Computed values

GW (G0W0 from PBE) gives trigonal ordered AlP0.5Sb0.5 (P3m1, #156) a calculated band gap of 0.86 eV.
DFT (PBEsol) predicts that antifluorite K2Te has a Poisson's ratio (Hill average) of 0.290, a longitudinal speed of sound in a polycrystal of 3.027 km/s, a transverse speed of sound in a polycrystal of 1.646 km/s and an elastic Debye temperature of 154.5 K.
r2SCAN meta-GGA predicts that Cu3Au-type ScPt3 has a volume of 15.7 Å³/atom. In experiments on it, the volume is 15.45 Å³/atom (diffraction).
DFT (PBEsol) gives alpha-MoB2 (P6/mmm, #191) (P = 20 GPa) an elastic Debye temperature of 824.4 K. Experiment gives MoB2 (phase not stated) at ambient pressure a Debye temperature of 534 K (calorimetric, low temperature, acoustic modes only convention, low-temperature heat capacity).
DFT (PBEsol) predicts that trigonal TaNbSi (P3m1, #156) has a lowest optical phonon at the zone centre (negative if imaginary) of 138.5 cm⁻¹, a resistivity from phonons at 300 K (in the basal plane) of 19.99 μΩ cm, a resistivity from phonons at 300 K (along c) of 29.91 μΩ cm, an electron-phonon coupling constant λ of 0.572 and an electrons' mean free path at 300 K of 6.176 nm.
rigid-ion Morse (force field) gives rock-salt SrO a volume of 17.0 Å³/atom. In the lab, it shows a volume of 17.19 Å³/atom (298 K, diffraction).
DFT (PBEsol) predicts that cubic ScAs (Fm-3m, #225) (in the unit cell of ScSb) has a density of states within about 0.2 eV of the Fermi level of 0.140 states/eV per atom, a Drude plasma energy (mean over directions) of 2.190 eV and a resistivity times mean free path, ρλ (mean over directions) of 60.37 10⁻¹⁶ Ω m².
DFT (PBE) gives hexagonal HfTaN2 (P-6m2, #187) a volume of 11.2 Å³/atom.